Simulation summary

Compound & Symmetry & Case & Functional & Remark & Result & experimental value \\
\hline
AlLi5O4 & P2/m & - & evGW0@r²SCAN & - & calculated Eg (direct) 8.424 eV & - \\
TaYO4 & Cmc21 & - & HSE06 hybrid DFT & - & calculated band gap Eg 5.20 eV & TaYO4 (phase not stated): optical gap 5.2 eV (luminescence excitation spectrum) \\
ZnRb4Sb2 & R-3m & - & r²SCAN+SOC & - & electron band mass 0.26 m0 & - \\
GaMnGe & P4/nmm & - & PET-OMat-S (machine-learned potential) & - & V/N 15.2 Å^3/atom & - \\
ordered ZnS0.25Te0.75 & P3m1 & - & DFT-LDA & - & electron band mass 0.11 m0 & - \\
UK2O4 & I4/mmm & - & r²SCAN-L & - & V/N 17.8 Å^3/atom & volume 17.62 Å³/atom (diffraction) \\
Sn4STe3 & R-3m & +2% uniaxial strain along [11-20] & PET-OMAD-S (machine-learned potential) & - & E(ε) − E(0) 1.349 meV/atom; applied uniaxial stress (σ > 0 for tension) 0.734 GPa & - \\
FeNi2MgN & P4/mmm & - & HSE06 hybrid DFT & - & density of states within about 0.4 eV of the Fermi energy 0.272 states/eV per atom; near-EF spin polarization -8.85 %; maximum local spin moment 2.763 μ_B & - \\
zincblende MgTe & - & - & DFT-LDA & - & V/N 32.5 Å^3/atom & MgTe (P63mc): volume 33.00 Å³/atom (diffraction) \\
MgHgS2 & R3m & at 2 GPa & DFT (PBEsol) & - & frequency of the lowest Γ-point optical mode (negative values denote imaginary frequencies) 37.39 1/cm; Tr(κL)/3 at room temperature 2.631 W m-1 K-1; κL perpendicular to c at room temperature 3.330 W m-1 K-1; c-axis component of the lattice thermal conductivity tensor at room temperature 1.231 W m-1 K-1; κl,avg (300 K, no isotope scattering) 2.658 W m-1 K-1 & - \\
CaTiCu2Ge & I-4m2 & on the lattice of CaTiIr2Ge & r2SCAN meta-GGA & doubtful & electron-phonon resistivity at 300 K 124.6 μΩ-cm & - \\
LaPtCu4 & F-43m & - & r2SCAN meta-GGA & - & λ 0.496; electron MFP at room temperature 4.460 nm & - \\